r2SCAN meta-GGA gives a 2D form of WMoS₂Te₂ (isotropic in-plane strain of +2.4%) an electron effective mass of 0.39 m_0. GFN1-xTB (tight binding) predicts that GeSi5N8 (space group Pm) (-2% biaxial strain in the (010) plane) has an electron effective mass of 0.82 m_0. SevenNet-l3i5 (machine-learned potential) predicts that Pb₂GaNbO₆ (space group No. 123) has a K0 of 154 GPa. SevenNet-0 (machine-learned potential) predicts that galena (PbS) (space group Fm-3m) (at 4 GPa) has a volume of 25.3 Å^3/atom. When PbS (Fm-3m) at ambient pressure is measured, the volume is 25.91 Å³/atom (150 K, diffraction). DFT (PBEsol) predicts that a 2D form of Mo₂SeS₃ (-0.8% uniaxial strain along the shortest lattice vector) has an electron effective mass of 0.57 m_0. r2SCAN meta-GGA gives PdPtGe₂ (space group No. 99) a Fermi-level density of states of 0.149 states/eV per atom. PBE+D3(BJ) gives AlBNAs (space group No. 187) (-2% axial strain in the [112̄0] direction) a strain energy per atom of 7.018 meV/atom and a σ_uniaxial (tensile > 0) of -7.394 GPa. PET-MAD-S 1.6 (machine-learned potential) gives ZrTiN₂ (space group No. 123) a lowest optical-branch frequency at the BZ center (negative for an imaginary mode) of 196.7 cm⁻¹. PET-OMAD-S (machine-learned potential) predicts that chalcopyrite MgSiN₂ (+1.6% axial strain in the [001] direction) has a volume of 10.7 Å^3/atom. PBE+D3(BJ) predicts that alpha-SnO (space group P4/nmm) (+1.5% biaxial strain in the (001) plane) has a strain perpendicular to the (001) plane of -1.036 %. LDA (VWN) gives cubic perovskite BaZrO₃ a computed energy gap of 3.13 eV. Experiment gives BaZrO3 (Pm-3m) a band gap of 5.0 eV (perovskite, powder, optical spectroscopy). DFT-LDA predicts that a 2D form of Al₄TeSe₂S (isotropic in-plane strain of +3%) has a lowest optical-branch frequency at the BZ center (negative for an imaginary mode) of 55.48 cm⁻¹. PET-OMAD-S (machine-learned potential) predicts that Mg₂CdSbCl₃ (space group No. 123) has an elastic stiffness constant C44 of 23.23 GPa. DFT (PBE) predicts that Zr3Fe8Al (space group R3m) has a formation enthalpy of -0.30 eV per atom. PBE+D3(BJ) gives AlGaN₂ (space group No. 123) a lowest optical-branch frequency at the BZ center (negative for an imaginary mode) of 225.8 cm⁻¹ and an average electronic part of the relative permittivity of 6.497. Measurements on Al0.5Ga0.5N (alloy, P63mc) find an electronic permittivity of 4.4 (film, in the basal plane, infrared ellipsometry). DFT (PBEsol) gives ZnO an a-axis lattice constant of 3.238 Å, a lattice constant c of 5.225 Å, a density ρ of 5.698 g cm⁻³, an average nearest-neighbor distance of 1.973 Å, a smallest first-neighbour distance of oxygen of 1.973 Å and a longest O–X distance (X = first-shell neighbor) of 1.980 Å. In experiments on it, a = 3.25 Å (wurtzite, bulk) and the density is 5.6 g/cm³ (zincite, synthetic). r²SCAN+rVV10 gives In₄Se₃S (space group No. 156) a lowest optical-branch frequency at the BZ center (negative for an imaginary mode) of 18.23 cm⁻¹. GLLB-SC gives Ge₄S₂SeTe (space group No. 6) (+3% biaxial strain parallel to (001), zero out-of-plane strain) an electron effective mass of 0.30 m_0. SCAN gives Mg₂CdCaSe₄ (space group No. 8) (at the lattice parameters of Mg₂CdCaS₄) an electron effective mass of 0.22 m_0. EAM (force field) predicts that Ni₂Al (space group No. 164) (+3% axial strain in the [112̄0] direction) has a strain energy per atom of 4.700 meV/atom and a σ_uniaxial (tensile > 0) of 4.716 GPa. MACE-MPA-0 (machine-learned potential) gives Pd₂IrPtGe₄ (space group No. 6) (remark: without LO-TO splitting) a highest optical phonon frequency at Γ of 222 cm⁻¹. B3PW91 predicts that Cd₂AsCl (space group No. 156) (ε_biax = +1.2% in the (0001) plane) (remark: doubtful: the run may have ended in a false, metastable or unconverged electronic or spin state) has a computed minimum direct energy gap of 0.536 eV. PBE+rVV10L gives Cu₆TaNbSe₈ (space group No. 111) (remark: doubtful) an electron effective mass of 1.07 m_0. DFT (PBE) predicts that TiGeO4 (space group Pmmm) (+1% uniaxial strain along [100]) has a mh* (harmonic average over directions) of 1.734 m_0, a strain energy per atom of 1.132 meV/atom and a σ_uniaxial (tensile > 0) of 3.648 GPa. DFT-LDA predicts that CdCl2-type NiCl2 (space group R-3m) (-4.5% biaxial strain in the (0001) plane) has a magnetic moment of 0.67 Bohr magnetons per atom. HSE06@PBE predicts that beta-AgBiSe₂ (+3% axial strain in the [0001] direction) has a computed minimum direct energy gap of 1.377 eV. DFT (PBEsol) gives Ga₆N₅P (space group No. 8) a smallest first-neighbour distance of nitrogen of 1.943 Å and a longest N–X distance (X = first-shell neighbor) of 2.032 Å. DFT (PBEsol) predicts that hexagonal La₂O₃ (ε_biax = +3% in the (0001) plane) has a lowest optical-branch frequency at the BZ center (negative for an imaginary mode) of 103.5 cm⁻¹, an average electronic part of the relative permittivity of 4.926, a zero-frequency electronic refractive index (directional average) of 2.220 and a birefringence (ne − no) of 0.012. Experiment gives unstrained La2O3 (P-3m1) an electronic permittivity of 4 (refractive index squared) and a refractive index of 2. DFT (PBE) predicts that Be₃ZnSSe₃ (space group No. 160) has a formation enthalpy of -0.80 eV per atom. DFT (PBEsol) predicts that Sn₃S₂Se (space group No. 164) has an elastic stiffness constant C44 of 50.54 GPa, a Poisson's ratio from the Hill-averaged bulk and shear moduli of 0.278, a speed of sound (longitudinal, polycrystalline) of 4.199 km s⁻¹, a transverse wave speed cT in a polycrystalline solid of 2.328 km s⁻¹ and a Debye temperature from elastic constants of 265.8 K. DFT (PBE) predicts that ScInN₂ (space group No. 166) (6 GPa) has a ΔV/V of -3.080 %. PBE+D3(BJ) gives MoSSe (space group No. 156) (+1% biaxial strain parallel to (0001), zero out-of-plane strain) an average nearest-neighbor distance of 2.461 Å, a smallest first-neighbour distance of selenium of 2.520 Å and a longest Se–X distance (X = first-shell neighbor) of 2.530 Å.